First-principles data

According to r²SCAN, TiAl3-type Ga3Ta has a modulus of rigidity of 94 GPa and an elastic modulus (E) of 231 GPa.
According to r²SCAN, the (10-12) surface of V2GeC [P63/mmc] has an E_vac − E_F of 3.78 eV.
According to r²SCAN, ZrNiAl [P-62m] has a modulus of rigidity of 77 GPa and an elastic modulus (E) of 197 GPa.
According to diffusion Monte Carlo on cohesion (with LDA's fixed nodes), Sb4Se8Si [#216] has a cohesive energy E_coh from diffusion quantum Monte Carlo of 2.99 eV atom⁻¹.
At the AFQMC on cohesion (against r2SCAN) level, NaCl-type OSr shows a ΔE_coh (AFQMC − DFT) of -0.07 eV atom⁻¹.
At the HSE06 level, KLiS3Zr [#63] shows a computed E_g^dir of 2.48 eV, a density ρ of 2.92 g/cm³ and a ΔE vs. competing phases of 6 meV per atom.
At the HSE06 level, Cd3S2Te [#43] shows a computed E_g^dir of 1.63 eV, a density ρ of 5.15 g/cm³ and a ΔE vs. competing phases of 27 meV per atom.
According to the RPA on formation and cohesion (on r2SCAN's orbitals), Zr2Se3S3 [Pm] (remark: from hcp Zr) has a RPA-calculated E_form of -1.27 eV atom⁻¹.
According to r²SCAN, Bi7O18Ta3 [#1] has a density ρ of 9.28 g/cm³, a ΔE vs. competing phases of 3 meV per atom and a cohesive energy of 5.27 eV atom⁻¹. Experimentally, Bi7O18Ta3 (phase not stated) has a density of 9.395 g/cm³ (from XRD lattice parameters).
At the r²SCAN level, AlCoGa4 [#140] shows a formation energy from the elements of -0.14 eV atom⁻¹.
At the derived from G0W0@HSE06 level, Ga4SnO7 [Pmn21] shows a one-shot GW bandgap correction ΔE_g on top of HSE06 of 1.40 eV.
According to r²SCAN, a MnRh2Sb(213) slab [#139] has an E_vac − E_F of 4.21 eV.
According to r²SCAN, Ti3SnC2 MAX phase [P63/mmc] has a mean atomic volume of 13.3 Å³ per atom.
According to r2SCAN+rVV10, PdSnY2 [#225] has a density ρ of 7.01 g/cm³, a ΔE vs. competing phases of 118 meV per atom, a cohesive energy of 4.97 eV atom⁻¹ and a density of states at the Fermi level of 0.54 per eV per atom.
At the r²SCAN level, Fe7Al12 [P-1] (remark: not an altermagnet) shows a spin polarisation of the current along its most favourable direction of 0.00 %, a maximum altermagnetic spin splitting of 0.00 eV and an average AM spin splitting of 0.000 eV.
At the r²SCAN level, AlCsS2 [#15] shows a mean atomic volume of 31.3 Å³ per atom.
According to r²SCAN, perovskite NaO3Os has a mean atomic volume of 10.8 Å³ per atom.
According to r²SCAN, FeSi [#191] has a computed E_gap of 0.00 eV. Experimentally, FeSi (cubic B20, P213) has a band gap of 0.07 eV (single crystal, infrared reflectivity).
At the HSE06 level, AgVP2S6 [P1] shows a computed E_gap of 1.76 eV.
At the r2SCAN+U level, Fe11O12 [P-1] shows a magnetization M of 0.00 μ_B/atom.
According to r²SCAN, the (110) surface of Sc2CuSi3 [Fmmm] has a surface formation energy of 1.27 J/m2.
According to r2SCAN+U, CrO6PdTi [#102] has a magnetization M of 0.22 μ_B/atom.
At the PBEsol+DMFT at 600 K with a fixed double counting, paramagnetic level, CoSn4 [#68] shows a computed paramagnetic-phase band gap from dynamical mean-field theory of 0.0 eV, a mass enhancement m*/m from DFT+DMFT of 1.17, a DMFT Sommerfeld coefficient C_el/T per formula unit of 6.9 mJ/(mol K²), an instantaneous on-site magnetic moment m_inst (DMFT) of 1.362 μ_B and a DMFT persistent local moment of 0.13 μ_B.
According to r²SCAN, MnP-type AsMo has a magnetization M of 0.00 μ_B/atom.
According to GGA-PBEsol, AlFeH6Li [#173] has a formation energy from the elements of -0.27 eV atom⁻¹.
At the r2SCAN+U level, FeLi3O3 [#62] shows a computed E_gap of 3.22 eV.
At the r²SCAN level, a cristobalite-type BO4P(112) slab shows a surface formation energy of 0.92 J/m2.
At the r²SCAN level, a SSiTe(101) slab [#12] shows an E_vac − E_VBM of 5.85 eV.
According to r²SCAN, AlO6Sc3 [#206] has a compression modulus of 190 GPa.
According to r²SCAN, IrNi4 [#87] has a formation energy from the elements of 0.01 eV atom⁻¹.
At the G0W0@r2SCAN, before the exciton level, Zn3TeS2 [Cc] shows a computed fundamental gap from G0W0 without electron–hole interaction of 2.81 eV.
According to r²SCAN, a Co4Fe5Ge(401) slab [#12] has a surface formation energy of 2.55 J/m2.